First-principles data

[PBEsol] In2GaAlS5O (Cm), -3.6% uniaxial strain along [010]: E_strain = 10.10 meV/atom, axial stress under uniaxial loading (tensile positive) = -4.813 GPa
[PBE+D3(BJ)] nitratine (sodium nitrate), -0.75% biaxial strain in the (0001) plane: E_strain = 0.292 meV/atom, mean in-plane stress (negative in compression) = -0.506 GPa
[PBE+D3(BJ)] cadmium chloride (R-3m), -0.75% uniaxial strain along [1-100]: softest optical mode frequency at q = 0 (negative if unstable) = 126.0 cm⁻¹
[MACE-MPA-0+D3(BJ) (machine-learned potential)] W3MoSe8 (P-6m2), at 4 GPa: mean atomic volume = 19.4 Å^3/atom
[PBE] ordered ZnS0.25Se0.5Te0.25 (Pmm2), -1% uniaxial strain along [100]: harmonic average of the effective mass of holes over crystal directions = 0.256 m_0
[HSE06@PBE] Zn2CdO3 (Cmc2_1): computed energy band gap = 1.83 eV
[PET-MAD-S 1.6+D3(BJ) (machine-learned potential)] ordered LuSc0.5In0.5N2 (R3m): mean atomic volume = 12.4 Å^3/atom
[SevenNet-0 (machine-learned potential)] rock-salt gallium antimonide: mean atomic volume = 24.3 Å^3/atom
[LDA] rock-salt PbTe (Fm-3m), +1.6% biaxial strain in the (111) plane: lattice parameter a = 6.421 angstrom, density ρ = 8.406 g/cm^3, average nearest-neighbor distance ⟨dNN⟩ = 3.211 angstrom, min. Te–1NN distance = 3.211 angstrom, longest center-to-vertex distance in the Te coordination polyhedron = 3.211 angstrom, out-of-plane strain normal to (111) = -1.756 % [experiment: unstrained PbTe (altaite, Fm-3m): density = 8.16 g/cm³ (293 K); unstrained PbTe (rocksalt, Fm-3m): a = 6.468 Å (300 K)]
[LDA] NbWSi (P-62m): near-Fermi-level density of states (DOS, window half-width ≈ 0.2 eV) = 0.390 states/eV per atom
[PBEsol] silica (P6_422), +4.5% biaxial strain in the (0001) plane: E_strain = 23.82 meV/atom, mean in-plane stress (negative in compression) = 6.335 GPa
[LAK] α-quartz GeO2 (P3221), +2% biaxial strain in the (0001) plane: CBM effective mass = 0.40 m_0
[r²SCAN] LiAsF6 (R-3): CBM effective mass = 1.18 m_0
[PBE] cobalt(II,III) oxide (Fd-3m), -1.5% biaxial strain in the (001) plane: highest spin moment of any atom = 2.272 Bohr magnetons, E_strain = 4.122 meV/atom, mean in-plane stress (negative in compression) = -4.488 GPa [experiment: unstrained Co3O4 (spinel, Fd-3m): ordered moment = 3.4 μB (for Co, neutron diffraction)]
[PBE] GeSi5 (P3m1): elastic modulus C33 = 179.8 GPa, elastic modulus C44 = 54.66 GPa, Hill-averaged Poisson ratio = 0.210, HV (empirical estimate) = 9.104 GPa, longitudinal wave velocity of the polycrystalline aggregate = 7.636 km/s, polycrystalline transverse sound velocity = 4.626 km/s
[WC] Cs4PdNiSb4 (C2/m): E_form = -0.48 eV atom⁻¹
[LDA] ordered Zr0.25Ti0.75Si (Pm), +3.6% biaxial strain in the (001) plane, other dimensions held: computed energy band gap = 0.00 eV
[LDA] CrRuCl3Br3 (R3): magnetic moment per atom = 0.26 μ_B/atom
[LDA] iron orthotitanate (Fd-3m): highest spin moment of any atom = 3.511 Bohr magnetons [experiment: Fe2TiO4 (phase not stated): ordered moment = 4.2 μB (for Fe, 4.2 K)]
[LDA] HfAg3 (Pm-3m) (remark: without LO-TO splitting): ω_max(Γ) = 143 cm⁻¹
[PBEsol] ordered Ta0.5Nb0.5W (Pmmm): polycrystalline transverse sound velocity = 2.255 km/s, Debye temperature (elastic) = 296.8 K
[PW91] K4CrPtF12 (R-3m) (remark: doubtful): near-Fermi-level density of states (DOS, window half-width ≈ 0.4 eV) = 0.217 states/eV per atom, spin polarization P close to the Fermi level = 98.25 %
[PBE0@PBE] fluorite cadmium fluoride (Fm-3m): computed lowest direct band-gap energy E_dir = 6.303 eV [experiment: smallest direct gap = 8.4 eV]
[GFN1-xTB (tight binding)] Ti (Fm-3m): longitudinal wave velocity of the polycrystalline aggregate = 7.366 km/s, polycrystalline transverse sound velocity = 3.769 km/s, Debye temperature (elastic) = 476.7 K [experiment: Ti (P63/mmc): transverse speed of sound = 3.125 km/s (polycrystal, 295 K), Debye temperature = 425 K (calorimetric, low-temperature specific heat); Ti (phase not stated): longitudinal speed of sound = 6070 m/s (polycrystal, 293 K, isotropic, unbounded solid)]
[MS2] monoclinic SrBiO3 (remark: doubtful: it includes the strain energy of another functional's geometry): E_form = -2.00 eV atom⁻¹
[PBEsol] KH2PO3S (Cm): min. P–1NN distance = 1.556 angstrom, longest center-to-vertex distance in the P coordination polyhedron = 1.582 angstrom
[PBEsol] BiInSb4Te9, sheet, -1.6% biaxial strain in its plane (remark: doubtful: the k-points may have missed a band edge, or a crossing of bands): computed energy band gap = 0.37 eV
[LDA] ScAs (Fm-3m), on the lattice of ScP (remark: without LO-TO splitting): ω_max(Γ) = 301 cm⁻¹
[PBE] ordered Si2.5Ge0.5N4 (Pm): mean atomic volume = 11.0 Å^3/atom
[PBE] In3PAsSb (Cm), +1.5% biaxial strain in the (001) plane: lattice parameter a = 14.90 angstrom, unit-cell parameter b = 4.490 angstrom, unit cell dimension c = 6.183 angstrom, density ρ = 5.084 g/cm^3, average nearest-neighbor distance ⟨dNN⟩ = 2.663 angstrom, min. As–1NN distance = 2.686 angstrom
[PBEsol] ordered Ge0.125Si0.875 (Cm), +3.6% biaxial strain in the (001) plane, other dimensions held: computed lowest direct band-gap energy E_dir = 0.824 eV
[rigid-ion Morse (force field)] ordered Sn0.5Si0.5O2 (Cmmm), -1.5% biaxial strain in the (100) plane: E_strain = 6.143 meV/atom, mean in-plane stress (negative in compression) = -6.622 GPa